First-principles data

Q: What does PBEsol+D3 give for a free-standing 2D crystal of BiTeI (under an in-plane biaxial strain of +1.5%)?
A: The energy relative to the unstrained cell is 2.835 meV/atom and the mean in-plane stress, positive in tension is 0.565 N/m.

Q: What does optB88-vdW give for the hafnium titanium selenide Hf2TiSe6 (P-3m1, No. 164)?
A: The volume is 24.6 Å³ per atom.

Task: estimate the PET-OMat-S (machine-learned potential) result for the hafnium tungsten nitride HfWN2 (P-3m1, No. 164).
Answer: volume 11.0 Å³ per atom

Q: What does DFT-PBEsol give for the indium scandium oxide InScO3 (P6_3/mmc, No. 194) (+1% (0001) biaxial strain)?
A: The energy relative to the unstrained cell is 2.692 meV/atom and the mean in-plane stress, positive in tension is 3.492 GPa.

Task: estimate the PBE+D3(BJ) result for WSSe (Cm, No. 8).
Answer: lattice constant a 25.59 Å, lattice constant b 3.217 Å, lattice constant c 5.568 Å, density 8.757 g/cm³, mean distance to the nearest neighbour 2.450 Å and β of the conventional cell 102.6 °

Task: estimate the DFT-PBEsol result for intermetallic Co6Pd (P-3m1, No. 164) (+1.5% (0001) biaxial strain).
Answer: largest spin moment on one atom 1.736 μB, energy relative to the unstrained cell 6.989 meV/atom and mean in-plane stress, positive in tension 6.462 GPa

Task: estimate the DFT-PBE result for the lanthanum scandium aluminum oxide LaScAl2O6 (P-3m1, No. 164) ((10-10) biaxial strain, ε∥ = +1%, ε⊥ = 0).
Answer: hole mass (harmonic mean over directions) 1.764 m_e, energy relative to the unstrained cell 2.853 meV/atom and mean in-plane stress, positive in tension 3.665 GPa

Q: What does DFT-PBEsol give for intermetallic Ni3Pd (Cmmm, No. 65)?
A: The net moment is 0.53 μB per atom.
Experiment gives Ni0.75Pd0.25 (alloy, Fm-3m) a saturation moment per atom of 0.59 μB.

Q: What does DFT (r2SCAN) give for Hg2NiF6 (P42/mnm)?
A: The largest spin moment on one atom is 1.760 μB.

Task: estimate the PET-OMAD-S (machine-learned potential) result for PbMg3S4 (R3m) (remark: without LO-TO splitting).
Answer: top optical phonon 367 cm⁻¹

Task: estimate the HSE03 result for Cs2TeCl3Br3 (R3m, No. 160).
Answer: computed smallest direct gap 3.093 eV

Task: estimate the PET-OMat-S (machine-learned potential) result for hexagonal ReB2.
Answer: lowest optical phonon at the zone centre (negative if imaginary) 150.6 cm⁻¹

Q: What does GLLB-SC give for W4STe7 (Pm, No. 6) (remark: doubtful)?
A: The hole mass (harmonic mean over directions) is 0.520 m_e.

Task: estimate the DFT-PBE result for the indium barium fluoride InBaF3 (Pm-3m, No. 221).
Answer: energy of formation -2.48 eV per atom

Q: What does DFT-PBEsol give for MnAs (P63/mmc) (on the lattice of MnSb)?
A: The density of states within about 0.2 eV of the Fermi level is 0.511 states/eV per atom, the mean Fermi velocity is 4.643 10⁵ m/s, the spin polarisation near the Fermi level is 8.85 % and the largest spin moment on one atom is 3.552 μB.
Measurements on unstrained MnAs (P63/mmc) find an ordered moment of 2.7 μB (powder, for Mn, 293 K, form factor extrapolated to H = 0, neutron diffraction).

Q: What does PET-OMat-S (machine-learned potential) give for Pb2TeS (R-3m) (+3% biaxial strain in the (0001) plane)?
A: The energy relative to the unstrained cell is 9.583 meV/atom and the mean in-plane stress, positive in tension is 1.640 GPa.